Calculated properties

Compound; Space group; Case; Functional; Remark; Calculated E_g [eV]; experiment
manganese rhodium antimonide (MnRhSb); #216; (110) surface, 8.5 Å thick layer; PBEsol+DMFT; -; 0.00; -
intermetallic Y4Sc3; #139; (101) surface, 10.2 Å thick layer; HSE; -; 0.00; -
barium osmium cobalt oxide (BaOsCoO6); #149; (11-20) surface, 5.1 Å thick layer; GGA-PBEsol; -; 0.16; -
CaMg5Sn6; -; (010) film, about 14 Å thick ({110} on the underlying tetragonal axes), with Zn for the outermost Mg; HSE03; -; 0.00; -
gold indium antimonide (AuInSb); #156; (11-20) surface, 6.1 Å thick layer; DFT-LDA; -; 0.00; -
intermetallic MgY2; #63; -; HSE; -; 0.00; -
ordered Cd0.75Hg0.25S; #38; -; HSE12; -; 1.91; -
CaAuIn2; Cmcm; (001) surface, 11.3 Å film; HISS+SOC; -; 0.00; bulk CaAuIn2 (Cmcm): band gap 0 eV (metallic, no gap)
TaRh2; -; (001) film, about 12 Å thick, with Ni for the outermost Rh; GGA-PBEsol; -; 0.00; -
ScGeSe; #129; (100) surface, 5.5 Å thick layer; HSE; -; 0.00; -
tantalum ruthenium rhodium germanide (TaRuRhGe); #119; (100) surface, 4.0 Å thick layer; HSE12s+SOC; -; 0.00; -
titanium telluride (Ti3Te4); #12; -; HSE; -; 0.00; -
Ga2GeSe; #122; (110) surface, 10.1 Å thick layer; OFR2; -; 0.86; -
ZrTa2SiC4; #156; (11-20) surface, 5.0 Å thick layer; r²SCAN; doubtful: so small a gap may close between the k-points; 0.06; -
intermetallic Ir4Rh; #166; (10-11) surface, 7.0 Å thick layer; r2SCAN+SOC; -; 0.00; -
TaRh3; P63/mmc; (10-10) surface, 9.5 Å film; HSE; -; 0.00; -
strontium antimonide (Sr2Sb); #139; (100) surface, 12.4 Å thick layer; HSE03; -; 0.00; -
intermetallic RhPt; -; film, in (10-11) orientation,, film thickness ~9 Å, {533}-oriented with respect to the parent cubic axes, Ag in place of the outermost Pt; HSE; -; 0.00; -
Y2InN; Cmcm; (001) surface, 7.2 Å film; HSE; -; 0.00; -
stannite-type Ag2ZnSnS4; -; -; GGA-PBEsol; doubtful: the gap is so narrow that the bands may be crossed or inverted; 0.12; -
RbSr2BiO5; Immm; (100) surface, 4.2 Å film; GGA-PBEsol; -; 1.36; -
lead cadmium sulfide (Pb2CdS3); #44; -; HSE; -; 1.33; -
manganese mercury telluride (MnHgTe2); #166; -; GGA-PBEsol; -; 0.00; -
intermetallic Zr2Ag3; #139; -; HSE; -; 0.00; -
aluminum indium arsenide (AlIn2As3); #36; -; HSE; -; 1.18; -
W2Co3Pt4; C2/m; -; HSE12; -; 0.00; -
cesium beryllium fluoride (CsBeF3); #19; -; sX-LDA; -; 8.92; -
Mg3Ga; Cmcm; -; M06-SX; -; 0.00; -
GaAl4As4Sb; I-4m2; -; r²SCAN; -; 1.28; -
Ru4Co3Au2; Fmm2; -; HSEsol; "not the ground state; doubtful: it relaxed to a cell whose proportions differ from the given one's by over 8%"; 0.00; -
CaTlInPbBr6; #146; -; HSE; -; 3.90; -
B3AlNP3; #38; -; GW (G0W0@HSE06); -; 1.57; -